crystal & space group & method & remark & formation energy by the RPA [eV per atom] & experiment \\
\hline
L12 LaPb3 & - & the RPA on formation and cohesion (on PBEsol's orbitals) & - & -0.49 & formation enthalpy = -229.3 kJ/mol (300 K, direct isoperibol calorimetry) \\
ScPt2Al intermetallic & No. 194 & the RPA on formation and cohesion (on PBEsol's orbitals) & - & -1.17 & - \\
NbGaAl2 & I4/mmm & the RPA on formation and cohesion (on PBEsol's orbitals) & - & -0.45 & - \\
Ca3In & Fm-3m & the RPA on formation and cohesion (on PBEsol's orbitals) & from fcc In & -0.18 & - \\